DFT results

[BEEF-vdW] bixbyite In2O3 in Ia-3: isotropic shear modulus = 56.0 GPa, isotropic Young's modulus = 148 GPa, isotropic Poisson's ratio = 0.321, elastic constant C11 = 215 GPa, elastic constant C12 = 99.2 GPa, elastic constant C13 = 99.2 GPa; vs measured: In2O3 (phase not stated): Young's modulus = 160.03 GPa (film, 298 K, crystallised by plasma bombardment at -800 V bias, on glass, 30 nm indentation depth, nanoindentation)
[rVV10] wurtzite InN in P63mc: lattice constant a = 3.597 Å, lattice constant c = 5.828 Å; vs measured: a = 3.54, c = 5.705 Å (hexagonal)
[DFT-PBEsol] delta-NaAsSe2: volume = 26 Å³/atom; vs measured: volume = 26.13 Å³/atom (diffraction)
[DFT-PBEsol] Ba2YInTe5 in Cmc21: lattice constant a = 4.515 Å, lattice constant b = 20.017 Å, lattice constant c = 13.921 Å; vs measured: a = 4.514, b = 20.087, c = 14.093 Å (153 K, X-ray diffraction, on the paper's own axes)
[QSGW] SrSeO4 in P21/c, on the r2SCAN structure: theoretical band gap = 8.8 eV
[vdW-DF-cx] CrP4 (chromium tetraphosphide) in C2/c: formation energy = -0.3 eV/atom
[G0W0 and the Wannier-Mott model, for the lowest exciton, which may be dark or indirect] Tl4CdI6 in P4/mnc, structure relaxed with r2SCAN+rVV10 (remark: with the binding by the Wannier–Mott model): theoretical optical gap = 3.22 eV; vs measured: band gap = 2.8 eV (direct)
[r2SCAN+rVV10] pyrite-type osmium disulfide: lattice constant a = 5.625 Å; vs measured: a = 5.65 Å (pyrite type (C2))
[vdW-DF2] NaVSi2O6 in C2/c (remark: in its own antiferromagnetic order): net magnetic moment = 0.0 μB/atom
[HSE06+D3] C15 ScIr2 in Fd-3m: volume = 16 Å³/atom; vs measured: volume = 16.53 Å³/atom (diffraction)
[r2SCANh] CsBi4Te6 (cesium bismuth telluride) in C2/m: theoretical least direct gap = 0.96 eV; vs measured: band gap = 0.1 eV (powder, 295 K, infrared diffuse reflectance)
[PBE0] Sc5Ge3 in P63/mcm: volume = 20 Å³/atom